Relaxed structures from a DFT study of Fe on Y's site in Y3Al5O12 (Ia-3d)

They can include metastable forms and reference structures, such as a clean host or a free molecule. Learned potentials proposed many of the starting structures, and made any amorphous part.

A periodic cell (Al20FeO48Y11, charge -1, net moment 4 μB), relaxed in DD-RSH-CAM with forces of up to 0.16 eV/Å left:
80
Lattice="6.0052 6.0052 -6.0052 6.0052 6.0052 6.0052 6.0052 -6.0052 -6.0052" pbc="T T T"
O 11.688 0.61 -10.226
Al 10.572 0.001 -9.024
O 13.226 2.448 -8.614
O 9.391 1.199 -8.437
Al 12.01 3.012 -7.501
O 8.433 3.336 -7.23
O 7.801 -0.365 -6.605
O 6.599 -4.207 -6.388
O 11.408 1.807 -6.362
O 12.6 4.214 -6.355
Al 9.006 -1.511 -6.014
Y 9.014 1.494 -6.007
Al 9.014 4.497 -6.033
Y 15.027 4.505 -6.006
Al 6.036 5.993 -5.982
O 6.586 1.783 -5.671
O 7.801 5.627 -5.554
O 10.224 -0.373 -5.441
O 13.811 6.363 -5.413
O 8.405 -2.634 -4.799
O 14.429 2.657 -4.794
O 9.601 3.367 -4.813
Y 6.023 -3.061 -4.491
Al 6.001 2.981 -4.513
Y 11.999 3.013 -4.5
O 6.371 -0.58 -4.214
O 12.361 0.596 -4.207
O 11.63 5.419 -4.211
O 8.671 1.188 -3.609
O 15.399 4.799 -3.587
O 9.343 7.221 -3.601
O 4.782 2.4 -3.374
O 7.212 3.468 -3.378
O 13.217 8.409 -3.371
Y 4.506 -0.002 -3.003
Al 7.515 -0.001 -3.01
Y 10.511 -0.006 -3.006
Al 3.009 3 -2.998
Al 8.978 3.031 -3.02
Al 10.457 6.005 -3.01
Y 13.513 6.003 -3.003
Al 8.996 8.984 -2.999
Fe 7.524 6.122 -2.808
O 4.799 -2.416 -2.644
O 10.792 2.447 -2.641
O 13.22 3.601 -2.644
O 8.656 -1.207 -2.412
O 2.634 1.205 -2.426
O 9.294 4.828 -2.412
O 6.379 0.582 -1.8
O 5.704 5.433 -1.806
O 11.631 6.577 -1.804
Y 6.022 3.036 -1.532
Al 12.008 3.013 -1.5
Y 12.005 9.008 -1.51
O 8.42 2.635 -1.208
O 3.587 3.354 -1.209
O 9.612 8.645 -1.202
O 4.232 -0.372 -0.605
O 10.221 0.363 -0.583
O 7.796 6.396 -0.534
O 11.423 4.208 -0.353
Al 6.004 0.004 -0.005
Y 2.986 1.467 0.045
Al 9.012 1.504 0.001
Y 9 4.52 -0.037
Al 6.018 6.015 -0.016
Al 12.003 5.996 -0.006
Al 9.016 7.516 0.012
O 5.43 1.792 0.348
O 6.605 4.213 0.362
O 11.414 10.204 0.362
O 10.219 6.368 0.593
O 9.589 2.647 1.205
Al 6.007 2.996 1.488
O 8.643 4.794 2.417
O 4.795 3.579 2.627
Al 9.016 2.995 2.992
Al 7.5 6.001 3.002
O 6.345 5.396 4.187

A periodic cell (Al20FeO48Y11, charge -2, net moment 3 μB), relaxed in DD-RSH-CAM:
80
Lattice="6.0052 6.0052 -6.0052 6.0052 6.0052 6.0052 6.0052 -6.0052 -6.0052" pbc="T T T"
O 11.613 0.585 -10.26
Al 10.58 -0.018 -8.989
O 13.277 2.492 -8.58
O 9.407 1.2 -8.426
Al 12.032 3.018 -7.491
O 8.45 3.341 -7.223
O 7.83 -0.354 -6.603
O 6.59 -4.232 -6.439
O 11.432 1.808 -6.361
O 12.604 4.224 -6.339
Al 9.045 -1.488 -6.013
Al 6.026 -0.015 -5.995
Y 9.037 1.498 -6.003
Al 9.022 4.493 -6.018
Y 15.034 4.509 -5.993
Al 6.018 5.989 -6.003
O 6.609 1.786 -5.667
O 7.777 5.581 -5.49
O 10.248 -0.352 -5.42
O 13.825 6.364 -5.4
O 8.457 -2.564 -4.772
O 14.445 2.669 -4.784
O 9.62 3.363 -4.806
Y 6.112 -3.104 -4.495
Al 6.014 2.976 -4.51
Y 12.016 3.005 -4.497
O 6.398 -0.559 -4.205
O 12.364 0.609 -4.183
O 11.647 5.427 -4.198
O 8.688 1.186 -3.606
O 15.4 4.795 -3.567
O 9.445 7.264 -3.587
O 4.794 2.408 -3.369
O 7.229 3.441 -3.381
Fe 7.531 6.35 -3.362
O 13.233 8.405 -3.356
Al 3.04 -3.008 -3.016
Y 4.521 -0.007 -2.992
Al 7.534 0.003 -2.996
Y 10.526 0.005 -3.004
Al 3.017 2.997 -2.983
Al 8.992 3.04 -3.005
Al 10.475 5.992 -2.981
Y 13.53 6.006 -2.999
Al 9.029 9.008 -2.983
O 4.823 -2.422 -2.636
O 10.804 2.427 -2.646
O 13.224 3.604 -2.644
O 8.678 -1.194 -2.379
O 2.645 1.207 -2.439
O 9.384 4.776 -2.383
O 6.389 0.566 -1.786
O 5.657 5.386 -1.763
O 11.659 6.573 -1.788
Al 12.009 3.016 -1.51
Y 6.029 3.068 -1.521
Y 12.024 9 -1.502
O 8.427 2.624 -1.203
O 3.584 3.355 -1.2
O 9.639 8.649 -1.183
O 4.221 -0.363 -0.577
O 10.224 0.362 -0.595
O 7.817 6.387 -0.428
O 11.463 4.207 -0.349
Y 9.017 4.529 -0.059
Al 6.004 0.017 0.009
Al 9.022 1.506 0.011
Al 6.055 6.011 -0.032
Al 9.033 7.516 0.031
Y 2.934 1.497 0.104
O 5.458 1.8 0.357
O 6.621 4.209 0.385
O 11.414 10.195 0.361
O 10.255 6.376 0.599
O 9.59 2.65 1.207
Al 6.026 2.995 1.502
O 8.659 4.793 2.44
O 4.825 3.603 2.646
Al 7.514 6.003 3.004
O 6.37 5.386 4.202

A periodic cell (Al20FeO48Y11, charge -3), relaxed in DD-RSH-CAM with forces of up to 0.25 eV/Å left:
80
Lattice="6.0052 6.0052 -6.0052 6.0052 6.0052 6.0052 6.0052 -6.0052 -6.0052" pbc="T T T"
O 11.544 0.665 -10.316
Al 10.578 0.027 -9.033
O 13.219 2.626 -8.644
O 9.372 1.205 -8.432
Al 12.006 3.031 -7.504
O 8.416 3.333 -7.218
O 7.799 -0.348 -6.615
O 6.607 -4.203 -6.403
O 11.392 1.822 -6.368
O 12.602 4.214 -6.337
Al 8.998 -1.498 -6.021
Al 11.998 0.003 -6.003
Y 9.015 1.504 -6.01
Al 9.013 4.499 -6.035
Y 15.029 4.496 -6.007
Al 6.035 6.009 -5.977
O 6.579 1.786 -5.663
O 7.799 5.64 -5.632
O 10.192 -0.353 -5.405
O 13.831 6.339 -5.392
O 8.406 -2.606 -4.806
O 14.44 2.657 -4.791
O 9.626 3.364 -4.826
Y 6.002 -3.081 -4.483
Al 6.019 2.996 -4.503
Y 12.003 3.007 -4.509
O 6.368 -0.553 -4.222
O 12.362 0.635 -4.198
O 11.645 5.428 -4.209
O 9.474 7.312 -3.669
O 8.655 1.194 -3.639
O 15.403 4.802 -3.581
O 4.814 2.423 -3.368
O 7.273 3.529 -3.433
O 13.192 8.392 -3.337
Y 4.507 0.008 -3.014
Al 7.516 -0.004 -3.008
Y 10.508 -0.006 -2.999
Al 3.037 3.009 -2.986
Al 9.019 2.999 -3.008
Al 10.44 6.029 -3.031
Y 13.512 5.999 -3
Al 8.977 8.977 -3.008
O 10.826 2.401 -2.652
O 13.22 3.61 -2.657
O 4.766 -2.413 -2.63
O 2.642 1.215 -2.452
O 8.676 -1.174 -2.396
O 9.447 4.737 -2.424
Fe 7.506 5.238 -2.237
O 6.385 0.535 -1.792
O 11.621 6.581 -1.802
O 5.566 5.425 -1.736
Al 12.02 3.017 -1.507
Y 6.147 3.107 -1.464
Y 11.993 9.008 -1.496
O 8.48 2.482 -1.244
O 3.547 3.355 -1.203
O 9.599 8.642 -1.196
O 4.24 -0.373 -0.592
O 10.235 0.327 -0.609
O 7.739 6.433 -0.528
O 11.466 4.202 -0.354
Y 8.867 4.464 -0.107
Al 6.014 0.01 -0.002
Al 9.051 1.459 0.025
Al 11.976 5.986 -0.009
Al 8.994 7.504 0.003
Y 3.005 1.481 0.079
O 5.464 1.784 0.366
O 11.419 10.202 0.364
O 6.532 4.244 0.519
O 10.198 6.367 0.577
O 9.549 2.636 1.217
Al 5.962 2.976 1.542
O 8.628 4.794 2.467
O 4.778 3.61 2.674
Al 8.998 3.003 2.99
Al 7.495 6.009 3.005
O 6.336 5.397 4.176

A periodic cell (Al20FeO48Y11, charge -3, net moment 4 μB), relaxed in DD-RSH-CAM with forces of up to 0.15 eV/Å left:
80
Lattice="6.0052 6.0052 -6.0052 6.0052 6.0052 6.0052 6.0052 -6.0052 -6.0052" pbc="T T T"
O 11.625 0.618 -10.25
Al 9.013 -2.989 -9.001
Al 10.56 0.01 -9.02
O 13.224 2.572 -8.627
O 9.376 1.202 -8.431
Al 12.004 3.022 -7.497
O 8.42 3.327 -7.211
O 7.788 -0.351 -6.597
O 6.579 -4.206 -6.387
O 11.396 1.814 -6.359
O 12.623 4.202 -6.336
Al 8.991 -1.495 -6.008
Al 11.996 -0.004 -6.01
Y 9.008 1.488 -6.01
Al 9.011 4.478 -6.012
Y 15.031 4.504 -6.01
Al 6.051 6.016 -5.97
Al 12.031 5.999 -5.995
O 6.582 1.786 -5.665
O 7.808 5.626 -5.591
O 10.198 -0.361 -5.401
O 13.829 6.351 -5.38
O 8.423 -2.631 -4.812
O 14.415 2.664 -4.791
O 9.605 3.34 -4.8
Y 6.026 -3.065 -4.48
Al 6.014 3 -4.522
Y 12.002 3.002 -4.492
O 6.372 -0.562 -4.204
O 12.341 0.602 -4.208
O 11.651 5.409 -4.2
O 8.665 1.184 -3.617
O 15.385 4.811 -3.602
O 9.401 7.241 -3.614
O 4.775 2.45 -3.426
O 7.245 3.49 -3.408
O 13.218 8.409 -3.34
Al 3.01 -2.988 -3.009
Al 7.528 -0.02 -3.008
Y 10.508 -0.012 -2.994
Al 9.002 2.988 -2.999
Al 10.461 6.014 -3.018
Y 13.512 6.006 -2.991
Al 8.982 8.952 -3.017
Y 4.498 0.09 -2.907
O 4.777 -2.44 -2.628
O 10.815 2.392 -2.641
O 13.207 3.623 -2.643
Fe 7.506 5.599 -2.607
O 8.682 -1.202 -2.406
O 2.559 1.244 -2.448
O 9.44 4.733 -2.412
O 6.453 0.545 -1.759
O 11.635 6.584 -1.802
O 5.576 5.416 -1.74
Y 5.998 2.994 -1.507
Al 12.008 3.01 -1.498
Y 11.999 9.006 -1.5
O 8.455 2.56 -1.221
O 3.554 3.416 -1.23
O 9.604 8.643 -1.193
O 4.27 -0.452 -0.559
O 10.224 0.348 -0.584
O 7.75 6.429 -0.499
O 11.447 4.205 -0.349
Y 8.913 4.507 -0.09
Y 3.08 1.466 -0.038
Al 9.028 1.486 0.02
Al 11.976 5.99 0.012
Al 9.002 7.514 0.017
O 5.471 1.765 0.413
O 6.558 4.215 0.429
O 11.429 10.215 0.354
O 10.205 6.371 0.561
O 9.571 2.647 1.212
Al 6.004 2.989 1.53
O 8.623 4.798 2.456
O 4.795 3.583 2.654
Al 7.482 6.001 2.995
O 6.335 5.395 4.183

A periodic cell (Al20FeO48Y11, charge -3, net moment 4 μB), relaxed in DD-RSH-CAM with forces of up to 0.13 eV/Å left:
80
Lattice="6.0052 6.0052 -6.0052 6.0052 6.0052 6.0052 6.0052 -6.0052 -6.0052" pbc="T T T"
O 11.67 0.607 -10.259
Al 9.015 -2.979 -8.989
Al 10.578 0.017 -9.044
O 13.217 2.57 -8.633
O 9.449 1.244 -8.471
Al 12.005 3.038 -7.504
O 8.447 3.408 -7.262
O 7.771 -0.43 -6.584
O 6.61 -4.203 -6.389
O 11.419 1.824 -6.378
O 12.598 4.228 -6.345
Y 8.925 1.495 -6.112
Al 9.011 -1.515 -5.998
Al 11.994 0.036 -6.015
Al 9.034 4.508 -6.037
Y 15.046 4.508 -5.999
Al 6.049 5.988 -5.992
O 6.557 1.751 -5.603
O 7.812 5.63 -5.579
O 10.203 -0.36 -5.42
O 13.824 6.367 -5.43
O 8.422 -2.636 -4.79
O 14.439 2.667 -4.783
O 9.611 3.365 -4.831
Y 6.02 -3.07 -4.486
Al 5.995 2.992 -4.507
Y 11.989 3.024 -4.505
O 6.366 -0.591 -4.209
O 12.362 0.624 -4.21
O 11.639 5.449 -4.213
O 8.653 1.191 -3.604
O 15.401 4.815 -3.581
O 9.357 7.225 -3.62
O 4.793 2.434 -3.356
O 7.247 3.517 -3.428
O 13.238 8.438 -3.438
Y 4.505 0.013 -3.01
Al 7.514 -0.005 -3.007
Y 10.511 -0.017 -3.017
Al 9.008 2.986 -3.04
Al 10.446 6.005 -3.029
Al 8.986 8.965 -2.986
Y 13.513 6.098 -2.917
O 4.788 -2.382 -2.645
O 10.808 2.403 -2.645
O 13.214 3.588 -2.647
Fe 7.511 5.648 -2.649
O 8.67 -1.187 -2.4
O 2.642 1.216 -2.437
O 9.418 4.731 -2.43
O 6.379 0.564 -1.801
O 5.591 5.421 -1.757
O 11.561 6.565 -1.779
Al 12.013 3.008 -1.505
Y 6.092 3.108 -1.511
Y 12.089 8.914 -1.513
O 8.435 2.569 -1.233
O 3.567 3.355 -1.199
O 9.582 8.64 -1.196
O 4.247 -0.354 -0.592
O 10.24 0.358 -0.582
O 7.763 6.429 -0.52
O 11.424 4.194 -0.355
Y 8.919 4.51 -0.11
Al 6.024 0.024 0.003
Al 9.031 1.492 0.003
Al 11.979 5.974 0.002
Al 9.003 7.518 0.016
Y 2.998 1.479 0.061
O 5.438 1.808 0.343
O 6.564 4.251 0.419
O 11.43 10.198 0.355
O 10.198 6.366 0.599
O 9.599 2.655 1.187
Al 5.982 3.011 1.494
O 8.639 4.814 2.411
O 4.786 3.568 2.644
Al 9.018 3.025 2.966
Al 7.501 6.016 2.995
O 6.351 5.426 4.175

A periodic cell (Al20FeO48Y11, charge +2, net moment 3 μB), relaxed in DD-RSH-CAM:
80
Lattice="6.0052 6.0052 -6.0052 6.0052 6.0052 6.0052 6.0052 -6.0052 -6.0052" pbc="T T T"
O 11.861 0.564 -10.148
Al 10.615 0.014 -8.981
O 13.27 2.697 -8.502
O 9.428 1.202 -8.423
Al 11.854 3.079 -7.41
O 8.436 3.345 -7.225
O 7.78 -0.37 -6.614
O 6.607 -4.222 -6.371
O 11.373 1.784 -6.365
O 12.548 4.233 -6.318
Al 8.98 -1.515 -6.02
Al 11.917 -0.03 -6.015
Y 8.976 1.487 -6.006
Al 9.044 4.47 -6.027
Y 15.02 4.533 -5.993
Al 11.988 6.021 -5.983
O 6.58 1.785 -5.665
O 10.2 -0.383 -5.443
O 7.804 5.561 -5.401
O 13.798 6.366 -5.41
O 8.415 -2.649 -4.794
O 14.478 2.691 -4.777
O 9.601 3.355 -4.788
Y 6.013 -2.966 -4.544
Al 5.972 2.983 -4.539
Y 12.007 3.017 -4.477
O 6.37 -0.61 -4.225
O 12.388 0.582 -4.249
O 11.576 5.445 -4.188
O 8.642 1.196 -3.584
O 15.451 4.822 -3.566
O 9.147 7.169 -3.565
O 4.811 2.398 -3.369
O 7.212 3.611 -3.448
Fe 7.51 5.582 -3.43
O 13.241 8.401 -3.375
Y 4.505 0.006 -2.998
Al 7.496 -0.015 -3.008
Y 10.51 -0.001 -3.006
Al 3.028 3.027 -2.989
Al 9.011 2.97 -3.007
Al 10.407 6.034 -2.991
Y 13.514 6.002 -3.008
Al 15.02 8.986 -3.012
O 4.788 -2.411 -2.665
O 10.794 2.434 -2.633
O 13.229 3.6 -2.644
O 8.633 -1.245 -2.423
O 2.639 1.212 -2.422
O 9.161 4.865 -2.441
O 6.371 0.583 -1.793
O 5.867 5.444 -1.839
O 11.593 6.592 -1.803
Y 6.022 2.992 -1.507
Al 12.024 2.998 -1.507
Y 12.045 9.009 -1.518
O 8.409 2.639 -1.222
O 3.609 3.369 -1.21
O 9.649 8.65 -1.22
O 4.201 -0.364 -0.607
O 10.227 0.372 -0.57
O 11.399 4.199 -0.377
O 7.751 6.513 -0.309
Y 2.989 1.498 -0.014
Al 8.997 1.498 -0.006
Y 9.003 4.466 0.035
Al 12.007 5.997 -0.024
Al 9.168 7.605 0.074
O 5.401 1.795 0.363
O 6.602 4.216 0.352
O 11.42 10.227 0.351
O 10.228 6.345 0.59
O 9.622 2.627 1.195
Al 6.036 2.989 1.486
O 8.646 4.785 2.391
O 4.816 3.565 2.618
Al 3.099 2.995 2.971
Al 7.52 6.002 2.985
O 6.373 5.426 4.196
Al 6.005 6.003 5.97

A periodic cell (Al20FeO48Y11, charge +3, net moment 2 μB), relaxed in HSE06 with forces of up to 0.14 eV/Å left:
80
Lattice="6.0052 6.0052 -6.0052 6.0052 6.0052 6.0052 6.0052 -6.0052 -6.0052" pbc="T T T"
O 11.862 0.436 -10.072
Al 9.023 -2.978 -9.02
Al 10.485 0.012 -9.044
Al 9.03 2.987 -9.004
O 13.285 2.458 -8.619
O 9.39 1.209 -8.415
Al 12.031 2.98 -7.498
O 8.421 3.361 -7.225
O 7.79 -0.356 -6.622
O 11.388 1.771 -6.366
O 12.603 4.214 -6.355
O 6.595 -4.245 -6.333
Al 9.092 4.473 -6.051
Al 8.99 -1.487 -6.009
Y 8.979 1.508 -6.009
Y 14.981 4.531 -6.008
Al 12.001 5.99 -5.992
Al 11.914 0.001 -5.912
O 6.589 1.782 -5.656
O 10.196 -0.359 -5.384
O 7.847 5.595 -5.396
O 13.778 6.397 -5.413
O 8.412 -2.643 -4.817
O 14.435 2.674 -4.776
O 9.606 3.384 -4.769
Y 6.075 -2.97 -4.465
Al 5.938 2.971 -4.548
Y 12.036 3.027 -4.5
O 6.38 -0.617 -4.218
O 12.431 0.605 -4.228
O 11.616 5.38 -4.195
O 9.456 7.292 -3.693
O 8.629 1.227 -3.608
O 15.383 4.811 -3.636
Fe 7.488 5.511 -3.539
O 4.803 2.385 -3.353
O 7.179 3.632 -3.428
O 13.225 8.408 -3.374
Al 8.974 -2.908 -2.972
Y 4.52 -0.03 -3.001
Al 7.499 0.009 -3.007
Y 10.505 0.012 -2.983
Al 9.016 2.947 -3.025
Al 10.51 5.991 -2.98
Y 13.505 6.012 -3.001
O 4.816 -2.413 -2.635
O 10.785 2.447 -2.634
O 13.24 3.591 -2.61
O 9.086 5.037 -2.494
O 8.666 -1.155 -2.383
O 2.654 1.221 -2.389
O 6.377 0.616 -1.783
O 11.619 6.602 -1.787
O 5.574 5.337 -1.744
Y 6.05 2.888 -1.481
Al 12.016 2.995 -1.48
Y 12.02 9.002 -1.52
O 8.432 2.683 -1.235
O 3.679 3.442 -1.236
O 9.629 8.649 -1.221
O 4.219 -0.34 -0.626
O 10.233 0.378 -0.566
O 11.375 4.214 -0.377
O 7.723 6.464 -0.351
Y 2.978 1.538 -0.113
Al 9.002 1.513 -0.004
Al 12.011 5.993 -0.009
Y 9.017 4.482 0.084
Al 9.11 7.585 0.055
O 6.583 4.217 0.343
O 11.414 10.231 0.344
O 5.348 1.777 0.405
O 10.216 6.358 0.607
O 9.643 2.612 1.218
Al 5.999 3.009 1.506
O 8.657 4.781 2.387
O 4.772 3.598 2.634
Al 7.545 5.996 3.011
O 6.381 5.417 4.202
Al 5.986 5.986 5.946

A periodic cell (Al20FeO48Y11, charge +2, net moment 7 μB), relaxed in HSE06 with forces of up to 0.11 eV/Å left:
80
Lattice="6.0052 6.0052 -6.0052 6.0052 6.0052 6.0052 6.0052 -6.0052 -6.0052" pbc="T T T"
O 11.855 0.591 -10.148
Al 9.035 -2.974 -8.994
Al 10.612 0.014 -8.985
Al 9.017 2.98 -9.019
O 13.282 2.69 -8.52
O 9.429 1.203 -8.409
Al 11.884 3.068 -7.429
O 8.419 3.349 -7.227
O 7.782 -0.369 -6.623
O 6.618 -4.225 -6.372
O 11.365 1.787 -6.367
O 12.572 4.235 -6.324
Al 8.988 -1.51 -6.02
Al 11.929 -0.03 -6.033
Y 8.984 1.491 -6.007
Al 9.045 4.466 -6.022
Y 15.016 4.529 -5.981
Al 11.986 6.021 -5.98
O 6.597 1.784 -5.661
O 10.211 -0.38 -5.424
O 7.795 5.562 -5.396
O 13.793 6.368 -5.395
O 8.41 -2.644 -4.796
O 14.455 2.688 -4.773
O 9.617 3.355 -4.78
Y 6.018 -2.962 -4.537
Al 5.971 2.989 -4.543
Y 12.011 3.03 -4.481
O 12.417 0.598 -4.259
O 6.37 -0.617 -4.229
O 11.579 5.426 -4.188
O 8.646 1.191 -3.591
O 15.447 4.823 -3.584
O 9.164 7.164 -3.59
O 4.81 2.39 -3.373
O 7.221 3.617 -3.448
Fe 7.511 5.601 -3.413
O 13.239 8.392 -3.374
Y 4.506 0.007 -2.999
Al 7.48 -0.004 -3.009
Y 10.51 -0.011 -3.016
Al 9.016 2.972 -3.001
Al 10.41 6.027 -2.989
Y 13.514 6.006 -3.005
O 4.787 -2.395 -2.662
O 10.799 2.404 -2.637
O 13.233 3.616 -2.642
O 8.606 -1.252 -2.406
O 2.643 1.221 -2.407
O 9.17 4.862 -2.412
O 6.368 0.597 -1.784
O 5.847 5.417 -1.841
O 11.593 6.607 -1.801
Y 6.024 2.99 -1.506
Al 12.026 2.997 -1.507
Y 12.037 9.008 -1.514
O 8.397 2.637 -1.224
O 3.631 3.376 -1.212
O 9.654 8.647 -1.218
O 4.201 -0.368 -0.616
O 10.223 0.368 -0.599
O 11.386 4.206 -0.39
O 7.738 6.499 -0.31
Al 12.006 0.003 -0.035
Y 2.987 1.5 -0.017
Al 8.995 1.498 -0.007
Y 8.998 4.474 0.036
Al 12.004 5.997 -0.025
Al 9.138 7.588 0.066
O 5.378 1.793 0.371
O 6.607 4.214 0.358
O 11.404 10.236 0.35
O 10.229 6.348 0.605
O 9.636 2.615 1.2
Al 6.028 2.989 1.491
O 8.647 4.78 2.383
O 4.804 3.583 2.621
Al 3.084 2.979 2.972
Al 7.537 6.001 2.996
O 6.37 5.42 4.19

A periodic cell (Al20FeO48Y11, charge +1, net moment 4 μB), relaxed in HSE06 with forces of up to 0.14 eV/Å left:
80
Lattice="6.0052 6.0052 -6.0052 6.0052 6.0052 6.0052 6.0052 -6.0052 -6.0052" pbc="T T T"
O 11.768 0.529 -10.19
Al 9.013 -2.986 -9.013
Al 10.564 0 -8.994
Al 9.024 3 -9.003
O 13.266 2.494 -8.658
O 9.418 1.204 -8.399
Al 12.039 2.996 -7.512
O 8.413 3.368 -7.213
O 7.8 -0.363 -6.618
O 6.614 -4.223 -6.369
O 11.428 1.78 -6.386
O 12.607 4.22 -6.36
Al 9.022 -1.491 -6.018
Y 9.03 1.494 -6.03
Al 9.032 4.486 -5.998
Y 15.009 4.524 -5.996
Al 11.997 5.994 -5.996
O 6.601 1.773 -5.666
O 10.255 -0.363 -5.458
O 13.789 6.393 -5.408
O 7.814 5.6 -5.299
O 8.42 -2.625 -4.811
O 14.429 2.675 -4.781
O 9.623 3.351 -4.792
Y 6.04 -2.999 -4.482
Al 5.934 2.941 -4.546
Y 12.034 2.989 -4.507
O 6.38 -0.611 -4.207
O 12.345 0.622 -4.167
O 11.632 5.38 -4.202
O 9.5 7.317 -3.688
O 8.644 1.217 -3.608
O 15.408 4.814 -3.596
O 4.785 2.382 -3.354
O 7.186 3.561 -3.442
O 13.22 8.394 -3.352
Fe 7.319 5.507 -3.296
Al 8.966 -2.906 -2.968
Y 4.501 -0.013 -3.004
Al 7.499 0.016 -2.997
Y 10.519 0.03 -2.985
Al 9.009 2.978 -3.031
Al 10.496 5.965 -2.996
Y 13.526 6.011 -2.994
O 4.802 -2.402 -2.631
O 10.778 2.47 -2.625
O 13.233 3.61 -2.628
O 9.124 4.946 -2.553
O 8.663 -1.157 -2.379
O 2.632 1.215 -2.396
O 5.815 5.355 -1.897
O 6.365 0.62 -1.781
O 11.612 6.577 -1.795
Y 5.998 2.975 -1.481
Al 12.017 3.017 -1.492
Y 12.01 9.001 -1.505
O 8.413 2.682 -1.237
O 3.632 3.383 -1.225
O 9.612 8.656 -1.21
O 4.191 -0.35 -0.6
O 10.23 0.394 -0.579
O 11.382 4.222 -0.377
O 7.802 6.379 -0.427
Y 2.957 1.521 -0.079
Al 11.996 -0.004 -0.007
Al 8.999 1.53 -0.004
Y 8.966 4.545 0.04
Al 6.06 6.022 0.003
Al 12.007 5.993 0
Al 9.02 7.524 0.019
O 5.36 1.774 0.409
O 6.594 4.192 0.369
O 11.4 10.213 0.361
O 10.241 6.385 0.622
O 9.617 2.632 1.223
Al 6.004 2.996 1.516
O 8.634 4.792 2.4
O 4.777 3.596 2.642
Al 7.505 6.007 3.006
O 6.385 5.401 4.24

A periodic cell (Al20FeO48Y11, charge +3, net moment 6 μB), relaxed in DD-RSH-CAM with forces of up to 0.12 eV/Å left:
80
Lattice="6.0052 6.0052 -6.0052 6.0052 6.0052 6.0052 6.0052 -6.0052 -6.0052" pbc="T T T"
O 11.914 0.575 -9.953
Al 10.504 0.042 -9.038
O 13.255 2.693 -8.531
O 9.389 1.215 -8.428
Al 11.859 3.074 -7.414
O 8.437 3.339 -7.236
O 7.795 -0.366 -6.571
O 6.566 -4.238 -6.36
O 11.391 1.789 -6.352
O 12.559 4.232 -6.328
Al 9.061 4.464 -6.066
Al 9.007 -1.509 -5.984
Y 8.991 1.484 -6.012
Y 15.001 4.498 -6
Al 12.005 6.008 -5.992
O 6.603 1.819 -5.609
O 7.79 5.595 -5.524
O 10.229 -0.375 -5.393
O 13.801 6.376 -5.43
O 8.45 -2.702 -4.782
O 14.446 2.65 -4.8
O 9.563 3.381 -4.773
Y 5.982 -2.934 -4.548
Y 12.038 3.012 -4.477
Al 6.005 3.054 -4.511
O 6.365 -0.615 -4.221
O 12.362 0.627 -4.179
O 11.63 5.455 -4.194
O 8.619 1.199 -3.584
O 15.416 4.824 -3.623
Fe 7.572 5.721 -3.646
O 9.096 6.972 -3.528
O 7.258 3.803 -3.384
O 13.234 8.408 -3.371
O 4.854 2.449 -3.341
Y 4.505 0.024 -3.036
Al 7.484 -0.019 -3.005
Y 10.502 -0.03 -3.036
Al 9.029 2.892 -3.015
Al 3.031 3.031 -3.017
Y 13.524 6.01 -3.003
Al 10.538 6.09 -3.005
O 4.784 -2.405 -2.66
O 10.788 2.446 -2.632
O 13.237 3.595 -2.634
O 8.616 -1.241 -2.429
O 2.652 1.227 -2.414
O 9.529 4.731 -2.325
O 6.366 0.594 -1.795
O 11.649 6.646 -1.791
O 5.483 5.336 -1.671
Y 6.055 2.912 -1.466
Al 12.021 3.008 -1.501
Y 12.042 8.985 -1.493
O 8.406 2.648 -1.238
O 3.623 3.403 -1.217
O 9.607 8.626 -1.236
O 4.215 -0.361 -0.609
O 10.228 0.363 -0.58
O 7.751 6.357 -0.546
O 11.411 4.223 -0.388
Y 3.001 1.518 -0.108
Al 9.006 1.505 -0.016
Al 11.998 6.021 0.004
Al 8.991 7.499 -0.022
Y 8.935 4.521 0.092
Al 6.044 6.038 0.103
O 5.376 1.778 0.383
O 6.59 4.202 0.384
O 11.444 10.27 0.358
O 10.207 6.367 0.586
O 9.629 2.611 1.207
Al 6.02 2.979 1.504
O 8.643 4.801 2.402
O 4.789 3.512 2.636
Al 3.07 3.02 3.009
Al 9.002 2.992 2.992
Al 7.521 6.021 2.99
O 6.36 5.397 4.154
Al 5.992 5.986 5.842
